With optB86b-vdW, we obtain for SrCaTi₂O₆ in P4/mmm (lattice parameters set to BaCaTi₂O₆ values) a calculated smallest valence-to-conduction band gap at the same k-point of 2.029 eV. Calculations on MgZnAl₄O₈ in F4̄3m with r2SCAN yield a calculated smallest valence-to-conduction band gap at the same k-point of 5.287 eV. Calculations on YGaAlN₃ in P3m1 with LDA yield a calculated smallest valence-to-conduction band gap at the same k-point of 1.500 eV. With WC, we obtain for Al₂AsSb in R3m (biaxially strained by -0.5% in the (0001) plane) a calculated smallest valence-to-conduction band gap at the same k-point of 0.409 eV. Calculations on NaNbO₂S in P4/mmm (at 20 GPa) with optB88-vdW yield a calculated smallest valence-to-conduction band gap at the same k-point of 0.891 eV. With PBE0, we obtain for Ge9Si in R3m (-1.5% biaxial strain in the (0001) plane) (remark: doubtful: the k-mesh, or the interpolation on it, may be too coarse) a calculated smallest valence-to-conduction band gap at the same k-point of 1.749 eV. Calculations on Al₂GaP₂As in P3m1 with HSE06+D3(BJ) yield a calculated smallest valence-to-conduction band gap at the same k-point of 2.608 eV. With BLYP, we obtain for monoclinic ZrO₂ a calculated smallest valence-to-conduction band gap at the same k-point of 3.758 eV. Measurements on it find a smallest direct gap of 5.3 eV (monoclinic, electron energy loss spectroscopy).